Q: What does PBE give for orthorhombic AuCuSn₂ [Imm2] (+3% equibiaxial strain in (100))?
A: The density of states within about 0.2 eV of the Fermi energy is 0.364 states/eV per atom, the energy relative to the unstrained structure is 10.54 meV per atom and the avg. in-plane stress (+ = tension) is 2.566 GPa.

Task: estimate the PET-OMat-S+D3(BJ) (machine-learned potential) result for rhombohedral BaTiO₃ [R3m] (+1.2% equibiaxial strain in (0001)) (remark: without LO-TO splitting).
Answer: highest-frequency Γ mode without LO–TO splitting 526 1/cm
As measured, unstrained BaTiO3 (R3m) has a highest zone-centre phonon of 522 cm⁻¹ (single crystal, Raman scattering).

Task: estimate the r2SCAN result for orthorhombic PbZrO₃ [Amm2].
Answer: ΔHf -2.8 eV atom⁻¹

Task: estimate the rev-vdW-DF2 result for monoclinic PdSeS [P2₁/c] (+0.5% equibiaxial strain in (001)).
Answer: lattice parameter along the a axis 5.784 angstrom, cell parameter along the b axis 7.433 angstrom, c lattice constant 5.673 angstrom, density 5.922 g/cm^3, average nearest-neighbor distance ⟨dNN⟩ 2.303 angstrom and shortest Pd–X distance (X in the first shell) 2.380 angstrom